Calculated properties

cubic PbAuSb [F-43m] by r²SCAN -> cell volume per atom 27.5 Å^3/atom
rhombohedral ordered Zr0.5Ti0.5O2 [R-3m] by LDA -> cell volume per atom 9.8 Å^3/atom
CsCl-type TlBr [Pm-3m] by PBEsol -> cell volume per atom 30.0 Å^3/atom [expt.: volume 31.52 Å³/atom (diffraction)]
Nb3C [Cmcm] by PET-OMat-S (machine-learned potential) -> cell volume per atom 14.7 Å^3/atom
hexagonal KS [P63/mmc], started as NiAs type by r²SCAN -> cell volume per atom 28.5 Å^3/atom
C9H9NO2 [P-1], +2.4% biaxial strain in the (001) plane by r2SCAN+D3(BJ) -> cell volume per atom 9.0 Å^3/atom [expt.: unstrained C9H9NO2 (P-1): volume 9.22 Å³/atom (150 K, diffraction)]
monoclinic Zn4SiGe3O12 [Cm] by r²SCAN -> cell volume per atom 13.0 Å^3/atom
wurtzite-stannite SnHgAg2Se4, +2% uniaxial strain along [001] by r²SCAN -> cell volume per atom 28.4 Å^3/atom [expt.: unstrained SnHgAg2Se4 (Pmn21): volume 27.13 Å³/atom (diffraction)]
trigonal Sc3As2Se [P-3m1] by PBEsol -> cell volume per atom 19.9 Å^3/atom
tetragonal Mg3Zr2Hf [I4/mmm] by PBEsol -> cell volume per atom 20.9 Å^3/atom
wolframite-type NbInO4, +1.5% uniaxial strain along [010] by PET-OMat-S (machine-learned potential) -> cell volume per atom 12.7 Å^3/atom [expt.: unstrained NbInO4 (P2/c): volume 11.96 Å³/atom (diffraction)]
layered perovskite Nb2Sr2O7 [Cmc21], -4.5% biaxial strain in the (001) plane by PBEsol -> cell volume per atom 13.2 Å^3/atom [expt.: unstrained Nb2Sr2O7 (Cmc21): volume 13.58 Å³/atom (diffraction)]